Computed values

HSE06 run on NiAs-type MgSe in P63/mmc finished: theoretical minimum direct band gap = 3.38 eV [experiment: MgSe (zinc blende, F-43m): band gap 4.05 eV (300 K)]
r²SCAN+rVV10 run on Pb1 S2 Sr1 in #166, neutral Pb vacancy finished: change in net spin moment caused by a single vacancy = 0.00 μ_B
HSE06 run on CsCl-type CsBr finished: theoretical bandgap = 5.78 eV [experiment: band gap 7.3 eV (CsCl type, mostly low-temperature values)]
r2SCAN run on Bi1 Cl1 Se1 in #62, (100) slab finished: surface energy γ = 0.13 J m-2
r²SCAN+U run on Ni6 O9 V2 in #148 finished: V/N = 9.6 Å3/atom
r2SCAN run on Al2 Ni8 Si1 in #65 finished: shear modulus of elasticity = 103 GPa, Young's modulus (Y) = 267 GPa
r2SCAN run on Hf2 N1 in #164, single copper impurity atom finished: E_sol(Cu) = 2.09 eV, Cu solution enthalpy at saturation = 2.62 eV, Cu solute misfit volume ΔV = 11.0 Å3, heat of solution at saturation minus that from the element = 0.54 eV
r²SCAN+U run on Co4 Cs1 Cu3 Ge2 O12 in #12 finished: weighted surface energy of the Wulff shape = 0.67 J m-2, proportion of the equilibrium particle surface occupied by the dominant facet type = 60 %, Wulff shape flatness = 2.87, equilibrium crystal shape (ECS) elongation = 1.07, ΔE_f (5 nm particle) = -1.310 eV/atom
HSE06 run on Rb2PtI6 in Fm-3m finished: theoretical bandgap = 1.18 eV [experiment: optical gap 1.33 eV (powder)]
PBEsol run on Cs1 N5 Zr4 in #166, (0001) slab finished: work function φ = 1.95 eV
HSE06 run on Mn1 O8 Sb1 Si1 in #20 finished: theoretical minimum direct band gap = 2.02 eV, theoretical energy gap including spin-orbit interaction = 2.02 eV
r²SCANh run on Ba1 Be1 Se2 in #122 finished: theoretical minimum direct band gap = 2.63 eV, density ρ = 5.02 g/cm³, formation energy ΔE_cp relative to the most competing phases = 134 meV per atom
r2SCAN run on Ba3Ga3NbSi2O14 in P321 finished: K_0 = 99 GPa
r2SCAN run on B1 TaC, spin polarization neglected finished: theoretical bandgap = 0.00 eV
r2SCAN run on Ba2 Ge2 Ni1 in #11 finished: K_0 = 38 GPa
r2SCAN run on Cu4 Pt8 Y1 in #139 finished: density ρ = 16.11 g/cm³, formation energy ΔE_cp relative to the most competing phases = 74 meV per atom, cohesion energy = 5.38 eV/atom, total DOS at the Fermi energy = 0.95 per eV per atom